First-principles data

Calculations on TaV5Nb (space group P-1) (at 20 GPa) with DFT-r2SCAN yield a calculated band gap Eg of 0.00 eV. Calculations on SrAgTeBr (space group P4/nmm) with DFT-HSE06 yield a calculated band gap Eg of 1.94 eV. With DFT-HSE06, we obtain for TaZrAl4 (space group F-43m) a calculated band gap Eg of 0.00 eV. With DFT-HSE06, we obtain for PbO2 (space group I41/amd) a calculated band gap Eg of 0.77 eV. In the lab, PbO2 (β, P42/mnm) shows an optical gap of 1.7 eV. Calculations on ZrTi2Pt3Si3 (space group P3m1) ((0001) biaxial strain, ε = -1%) with GLLB-SC yield a calculated band gap Eg of 1.62 eV. Calculations on Zn3Al3Si2TaO14 (space group P321) with DFT-r2SCAN yield a calculated band gap Eg of 4.00 eV. Calculations on KNi2Se2 (space group I4/mmm) (constrained to the KNi2S2 lattice) with DFT-HSE06 (remark: doubtful: it relaxed to a cell whose proportions differ from the given one's by over 8%) yield a calculated band gap Eg of 0.00 eV. As measured, unstrained KNi2Se2 (I4/mmm) has a band gap of 0 eV (a metal, no gap). Calculations on Mg2Ni2Si3 (space group C2/m) (+2% uniaxial strain parallel to [100]) with DFT-HSE06 yield a calculated band gap Eg of 0.00 eV.